{"formula": "ordered PdTe0.5Se1.5", "sg": "Pc", "xc": "optB88-vdW", "remark": "doubtful: it includes the strain energy of another functional's geometry", "formation energy from the elements [eV atom⁻¹]": -0.22}
{"formula": "niobium monophosphide (NbP)", "sg": "I4_1md", "case": "at 6 GPa", "xc": "PBEsol", "relative volume variation [%]": -2.751}
{"formula": "Zr2PtNi", "sg": "P4/mmm", "xc": "PET-OMat-S (machine-learned potential)", "formation energy from the elements [eV atom⁻¹]": -0.64}
{"formula": "orthorhombic zinc monoantimonide", "sg": "Pbca", "xc": "LDA", "V/N [A^3/atom]": 23.1, "measured": "volume 24.41 Å³/atom (diffraction)"}
{"formula": "SnHfS4", "sg": "P-3m1", "case": "+1.6% uniaxial strain along [11-20], other dimensions held", "xc": "r²SCAN+D3(BJ)", "remark": "doubtful", "hole effective mass (harmonic mean over directions) [m_e]": 0.938}
{"formula": "ordered WGe0.5Si1.5", "sg": "Amm2", "case": "+1.6% biaxial strain in the (001) plane, other dimensions held", "xc": "PET-OMat-S (machine-learned potential)", "strain-induced change in total energy [meV per atom]": 10.21, "half-trace of the in-plane stress tensor (compression negative) [GPa]": 7.035}
{"formula": "Sn5CdMg2O8", "sg": "Pm", "xc": "r2SCAN", "hole effective mass (harmonic mean over directions) [m_e]": 1.647}
{"formula": "CsCNS", "sg": "Pnma", "xc": "PW91", "calculated min. direct gap [eV]": 4.259}
{"formula": "B2 nickel monoaluminide", "sg": "Pm-3m", "case": "+1% uniaxial strain along [111]", "xc": "r2SCAN", "near-Fermi-level density of states (DOS, window half-width ≈ 0.2 eV) [states/eV per atom]": 0.394, "mean Fermi velocity ⟨vF⟩ [10⁵ m/s]": 7.473}
{"formula": "alpha-germanium(II) telluride", "sg": "R3m", "xc": "HSE06", "calculated band gap [eV]": 0.72, "measured": "optical gap 0.5 eV"}
{"formula": "HfGeSi4N8", "sg": "Pm", "xc": "PBE", "average electron effective mass [m_e]": 0.59}
{"formula": "BaMgTi2O6", "sg": "R3m", "xc": "PBEsol", "calculated band gap [eV]": 2.55}
{"formula": "SnCdSi2O6", "sg": "C2/c", "case": "-1.2% biaxial strain in the (001) plane", "xc": "HSE06@PBE", "calculated min. direct gap [eV]": 4.288}
{"formula": "TiNbGe4", "sg": "F222", "case": "-1.5% biaxial strain in the (001) plane", "xc": "PBEsol", "near-Fermi-level density of states (DOS, window half-width ≈ 0.2 eV) [states/eV per atom]": 0.332, "strain-induced change in total energy [meV per atom]": 5.913, "half-trace of the in-plane stress tensor (compression negative) [GPa]": -4.176}
{"formula": "TaZrSi2", "sg": "P4/mmm", "xc": "MACE-MPA-0 (machine-learned potential)", "c44 [GPa]": 38.57, "isotropic Poisson ratio (VRH)": 0.258, "longitudinal sound velocity vl (polycrystalline) [km s⁻¹]": 5.500, "polycrystalline transverse sound velocity [km s⁻¹]": 3.143, "Debye temperature from elastic wave velocities [K]": 397.3}
{"formula": "TiSi2TaC4", "sg": "P3m1", "case": "-1.6% biaxial strain in the (11-20) plane", "xc": "PBE", "V/N [A^3/atom]": 11.9}
{"formula": "aluminum monophosphide (AlP)", "sg": "F-43m", "case": "on the lattice of AlAs", "xc": "PET-MAD-S 1.6 (machine-learned potential)", "B0 [GPa]": 53, "measured": "unstrained AlP (F-43m): bulk modulus 95 GPa"}
{"formula": "RuSc3C4", "sg": "Immm", "case": "-1% biaxial strain in the (001) plane", "xc": "PBEsol", "longest C–X distance (X = first-shell neighbor) [angstrom]": 1.424, "strain along the (001) plane normal [%]": 0.591}
{"formula": "bismuth iron oxide (BiFeO3)", "sg": "R3c", "case": "spins alternating (0001) planes", "xc": "HSE06", "magnetic moment per atom [μ_B/atom]": 0.00, "measured": "BiFeO3 (perovskite): saturation moment per atom 0.01 μB (in a saturating field, 5 K, weak ferromagnetism of canted antiferromagnet, epitaxial film, SQUID magnetometry)"}
{"formula": "beta-titanium", "xc": "EAM (force field)", "V/N [A^3/atom]": 17.8, "measured": "volume 17.68 Å³/atom (298 K, diffraction)"}
{"formula": "Al4PAs2Sb", "sg": "Pmm2", "xc": "PBE", "remark": "doubtful: it includes the strain energy of another functional's geometry", "formation energy from the elements [eV atom⁻¹]": -0.41}
{"formula": "HgZnCd4Se2Te4", "sg": "P3m1", "xc": "PET-OMAD-S (machine-learned potential)", "remark": "without LO-TO splitting", "maximum zone-center phonon frequency (no LO-TO splitting) [cm⁻¹]": 189}
{"formula": "ordered Sn0.5Ge0.5O", "sg": "P4/nmm", "case": "+3% biaxial strain in the (001) plane", "xc": "rev-vdW-DF2", "strain-induced change in total energy [meV per atom]": 15.35, "half-trace of the in-plane stress tensor (compression negative) [GPa]": 5.030}
{"formula": "germanium oxide (GeO2)", "sg": "P6_3/mmc", "xc": "PBEsol", "remark": "doubtful", "calculated band gap [eV]": 2.41, "measured": "GeO2 (rutile, P42/mnm): band gap 4.68 eV"}
{"formula": "ordered In0.75Ga0.25N", "sg": "P6_3mc", "xc": "MACE-MPA-0 (machine-learned potential)", "total energy with respect to the Pm structure [meV per atom]": -15.92}
{"formula": "B2 ZnY", "sg": "Pm-3m", "xc": "PBEsol", "remark": "without LO-TO splitting", "maximum zone-center phonon frequency (no LO-TO splitting) [cm⁻¹]": 150}
{"formula": "GaIn3Se3S", "sg": "P3m1", "xc": "LDA", "average electron effective mass [m_e]": 0.07}
{"formula": "PbCrO4", "sg": "Cmmm", "xc": "MACE-MPA-0 (machine-learned potential)", "V/N [A^3/atom]": 12.2, "measured": "PbCrO4 (P21/c): volume 14.62 Å³/atom (diffraction)"}
{"formula": "HgNa2", "sg": "I4/mcm", "xc": "MACE-MPA-0 (machine-learned potential)", "remark": "without LO-TO splitting", "maximum zone-center phonon frequency (no LO-TO splitting) [cm⁻¹]": 136}
{"formula": "Ru3ZrC", "sg": "Pm-3m", "xc": "r2SCAN", "near-Fermi-level density of states (DOS, window half-width ≈ 0.2 eV) [states/eV per atom]": 0.288}
{"formula": "vacancy-ordered double perovskite rubidium hexachlorohafnate", "xc": "LDA", "V/N [A^3/atom]": 25.8}
{"formula": "cubic Laves phase Ir2Sr", "xc": "PBE", "near-Fermi-level density of states (DOS, window half-width ≈ 0.2 eV) [states/eV per atom]": 1.064}